First-principles data

* Zr₃GeO₈ (space group No. 121): PET-MAD-S 1.6 (machine-learned potential) volume per atom 11.0 Å³/atom [expt.: volume 10.91 Å³/atom (diffraction)]
* MnFe2Pt4Ni5 (space group Pmm2), +2% biaxial strain in the (100) plane, other dimensions held: DFT (LDA) magnetic moment per atom 1.16 Bohr magnetons per atom
* Ga₈As₅Sb₃ (space group No. 8): PET-OMAD-S (machine-learned potential) wavenumber of the lowest-lying optical phonon at the Brillouin zone centre (negative if imaginary) 46.11 cm-1
* Zr₄S₃Se₃Te₂ (space group No. 6), keeping the Mo₄S₃Se₃Te₂ lattice: SCAN calculated bandgap 0.00 eV
* Cd₂HgS₃ (space group No. 156), -1% equibiaxial strain in (0001): Stillinger-Weber (force field) strain-induced change in total energy 2.093 meV atom⁻¹, average in-plane stress (σxx + σyy)/2 (tensile > 0) -1.352 GPa
* Ca2ZrTiO6 (space group Fm-3m): DFT-PBEsol calculated density 4.189 g/cc, mean distance to the closest neighbouring atom 2.116 Å, a-axis length 7.936 Å, minimum distance from Ti to any other atom 1.929 Å
* ilmenite-type lithium metatantalate (space group No. 148), +3.6% shear deformation between [112̄0] and [0001]: DFT-PBE strain-induced change in total energy 0.673 meV atom⁻¹, shear stress 0.530 GPa
* Na₃Fe₃NiO₈ (space group No. 166): DFT-PBEsol (remark: doubtful) a-axis length 5.695 Å, c 15.91 Å, calculated density 4.717 g/cc, mean distance to the closest neighbouring atom 1.994 Å
* W₂GeSi₃ (space group No. 65): DFT-PBEsol average DOS within approximately ±0.4 eV of the Fermi level 0.161 states/eV per atom, isotropic shear modulus μ (Hill approximation) 187.3 GPa, Young's modulus (Voigt–Reuss–Hill average) 438.5 GPa
* VSSe, 2D slab, keeping the MoSSe lattice: DFT-PBEsol mean distance to the closest neighbouring atom 2.380 Å, out-of-plane distance between the outermost atoms 3.073 Å, average of the 6 shortest interatomic distances from the V site 2.405 Å
* ZrSiO4 (space group F-43m): DFT-PBE conduction-band effective mass 0.67 m_0
* GeSi₅ (space group No. 156), +0.75% equibiaxial strain in (0001): DFT-PBEsol lattice strain perpendicular to the (0001) planes -0.321 %
* rock-salt barium monotelluride (space group No. 225): DFT-r2SCAN calculated lowest direct band-gap energy E_dir 2.358 eV
* SnGe5Si2 (space group P3m1), -0.5% uniaxial strain along [0001]: RPBE average DOS within approximately ±0.2 eV of the Fermi level 0.066 states/eV per atom
* CsKGe₂Cl₆ (space group No. 123): HSE06@PBE calculated lowest direct band-gap energy E_dir 1.152 eV
* gallium monotelluride (GaTe), 2D slab, +1.6% equibiaxial in-plane strain: DFT (LDA) (remark: without LO-TO splitting) highest Γ-point phonon frequency 288 cm-1